DFT results

GGA-PBEsol run on tetragonal SnAg2BeSe4 [No. 82] finished: calculated smallest direct gap = 0.364 eV
HSE run on rhombohedral Al2CaAs2 [No. 166], strained +5.4% in shear between [1-100] and [11-20] finished: calculated band gap = 0.54 eV
MACE-MPA-0 (machine-learned potential) run on tetragonal ordered MnCo2Si0.5Ge0.5 [No. 123], +1% isotropic strain within the (001) plane finished: volume = 11.5 Å³ per atom
GGA-PBEsol run on orthorhombic ordered PbCd0.5Zn0.5Se2 [No. 47] finished: formation energy = -0.39 eV per atom
HSE run on monoclinic Ag2BaGeSSe3 [No. 8] finished: calculated smallest direct gap = 1.614 eV
HSE run on monoclinic In2MnS2Se2 [No. 5], magnetic moments in a 120° spiral finished: calculated band gap = 2.07 eV
r2SCAN+D3(BJ) run on rhombohedral Sn2TiTe6 [No. 148], R3 atomic arrangement with 33% mixed pairs finished: calculated band gap = 0.00 eV
PET-OMat-S (machine-learned potential) run on orthorhombic Sn2CuAuPd4 [No. 47] finished: bulk modulus = 129 GPa
DFT-LDA run on orthorhombic KCO2H [No. 63] (remark: doubtful: it includes the strain energy of another functional's geometry) finished: formation energy = -1.46 eV per atom [expt.: formation enthalpy -679.7 kJ/mol, or -1.409 eV/atom (298.15 K, critically evaluated thermochemical data)]
PET-OMat-S (machine-learned potential) run on RbTlZn2Sb2 [P-3m1] finished: volume = 32.8 Å³ per atom
SevenNet-0 (machine-learned potential) run on tetragonal BiPd12Y2P [No. 139] (remark: without LO-TO splitting) finished: highest zone-center phonon frequency = 235 cm⁻¹
GGA-PBEsol run on monoclinic Co7Ti3 [No. 12] finished: calculated band gap = 0.00 eV
r²SCAN run on Sr2Pt4AgP3 [P-4m2] finished: formation energy = -0.78 eV per atom
WC run on orthorhombic Cu3Ti [No. 59] finished: density of states within about 0.4 eV of the Fermi level = 0.587 states/eV per atom
HSE run on monoclinic Sc4Te3S4 [No. 12] finished: mean distance from the Sc site to its 7 nearest neighbours = 2.801 Å
GGA-PBEsol run on trigonal Ni2RhRu7 [No. 156] finished: volume = 12.9 Å³ per atom